Computed values

## Sc4In4AlGaN10 (space group Pm)
r2SCAN meta-GGA results
formation enthalpy: -0.94 eV/atom

## ZrSi5N8 (space group I-4)
GGA-PBE results
calculated maximum bandgap in the neighbourhood of the Fermi energy: 3.292 eV
calculated gap between the highest occupied and lowest unoccupied levels: 3.292 eV

## Mg3Cd3Te5S (space group P31m)
DFT-LDA results
electron effective mass m*: 0.11 m0

## Al3P2As (space group P3m1), neutral Al-on-P antisite (site 2 of 2), under -1.2% of biaxial strain in the (0001) plane ({111} on the underlying cubic axes), 24-atom cell
GGA-PBE results
calculated gap between the highest occupied and lowest unoccupied levels: 0.000 eV

## Pb3Bi2Sb4Te12, sheet
GGA-PBEsol results
electron effective mass m*: 0.09 m0

## Ga4PAs3 (space group Cm), (010) surface, slab thickness = 10.1 Å
MS2 results
remark: doubtful: it includes the strain energy of another functional's geometry
E_surf: 0.74 J/m2

## perovskite potassium zinc fluoride (space group Pm-3m), neutral Zn vacancy (V_{Zn}), 35-atom supercell
r2SCAN+D3(BJ) results
total spin magnetic moment of the cell: 2 μB
maximum site-projected spin moment: 0.121 μB

## cubic potassium niobate
PET-OMAD-S (machine-learned potential) results
mean atomic volume: 12.7 Å^3/atom
measured: KNbO3 (P4mm): volume = 12.98 Å³/atom (diffraction)

## TiPtSi2, thin (010)-oriented layer, ca. 9 Å thick, in the ordered crystal's own setting, outermost Si sites occupied by Ge
GGA-PBE results
electron work function: 4.54 eV

## ScInAlGaO6 (space group R3)
GGA-PBEsol results
mixing enthalpy with respect to R3 ScInGa2O6 and R3 ScInAl2O6: -1.401 meV atom⁻¹

## orthorhombic lithium magnesium nitride, (001) surface, slab thickness = 7.5 Å
GGA-PBE results
calculated smallest valence-to-conduction band gap at the same k-point: 0.501 eV
measured: bulk LiMgN (alloy, Fm-3m): band gap = 3.2 eV (photoacoustic spectroscopy)

## ZnSiN2 (zinc silicon nitride) (space group R3m), O replacing N (O_{N}) (next to 1 Si), 1 in every 14 substituted
DFT-LDA results
remark: doubtful: it includes the strain energy of another functional's geometry
substitution energy E_sub: -1.55 eV

## ZnCo2S4 (space group I4_1/amd)
GGA-PBE results
cell parameter a: 6.808 Å
unit-cell parameter c: 9.631 Å

## CoAg (space group R-3m), (11-20) surface, 6.8 Å film
WC results
remark: doubtful: it includes the strain energy of another functional's geometry
E_surf: 1.59 J/m2

## Co3NiSi8 (space group Pm-3m), Zn replacing Si (Zn_{Si}), 1 in every 16 substituted
r2SCAN meta-GGA results
substitution energy E_sub: 1.14 eV

## Pt2Mo-type VNi2, (001) surface, slab thickness = 3.8 Å
WC results
electron work function: 4.54 eV

## ZrTi3Si8 (space group Amm2), neutral Si vacancy (V_{Si}) (next to 6 Si, 4 Ti and 2 Zr), 36-atom supercell, elemental reference states
GGA-PBE results
energy of formation: 1.01 eV

## Ti2GeSi3 (space group P2/c), (001) surface, slab thickness = 8.6 Å
GGA-PBE results
electron work function: 3.85 eV

## ringwoodite (magnesium orthosilicate), Al replacing Si (Al_{Si}), 1 in every 4 substituted
BLYP results
total spin magnetic moment of the cell: 1 μB
maximum site-projected spin moment: 0.136 μB

## HfZrC2 (space group P4/mmm), (110) surface, 9.4 Å film
PET-OMAD-S (machine-learned potential) results
E_surf: 1.86 J/m2

## B19 MgCd, (110) surface, slab thickness = 5.5 Å
DFT-LDA results
remark: doubtful: it includes the strain energy of another functional's geometry
E_surf: 0.64 J/m2

## In4AlP5 (space group Cm)
GGA-PBEsol results
cell parameter a: 7.099 Å
length of lattice vector b: 4.099 Å
unit-cell parameter c: 16.90 Å

## 1T-hafnium diselenide, 2D slab, 4-layer slab
rev-vdW-DF2 results
directionally averaged hole effective mass (harmonic mean): 0.177 m0

## CuAuSn (space group I4/mmm)
GGA-PBE results
formation enthalpy: -0.10 eV/atom

## β-Ge3N4 (space group P63/m), Bi substituting for Ge, 1 in 12
PBE+D3 results
calculated maximum bandgap in the neighbourhood of the Fermi energy: 0.605 eV
calculated gap between the highest occupied and lowest unoccupied levels: 0.000 eV

## AgInCuSn (space group Pmn2_1), (100) surface, slab thickness = 6.2 Å
GGA-PBEsol results
calculated bandgap energy: 0.00 eV

## HfZr2S6 (space group P-3m1), (11-20) surface, 4.7 Å film
DFT-LDA results
EA: 4.99 eV

## Ga2InAsSb2 (space group P3m1), Sn replacing Sb (Sn_{Sb}) (next to 1 Ga and 3 In), 1 in every 8 substituted
r2SCAN meta-GGA results
remark: doubtful: it includes the strain energy of another functional's geometry
substitution energy E_sub: 0.67 eV

## ScCd3 (space group P63/mmc)
GGA-PBE results
electronic DOS in a window of about ±0.2 eV centered on the Fermi energy: 0.625 states/eV per atom

## Sr3Ca2O5 (space group C2/m), (010) surface, slab thickness = 3.5 Å
GGA-PBE results
remark: doubtful: it includes the strain energy of another functional's geometry
E_surf: 1.11 J/m2

## SiGe3H, 2D slab, Cl substitution at the outermost H sites
vdW-DF results
EA: 5.41 eV

## MgCdSe2 (space group P6_3mc), Br replacing Se (Br_{Se}) (next to 1 Cd and 3 Mg), doped with 25% bromine
GGA-PBE results
cell parameter a: 4.495 Å
unit-cell parameter c: 14.48 Å
doped-site bond distance d_avg, averaged over the 4 nearest neighbours: 2.995 Å
volume change per atom: 11.75 %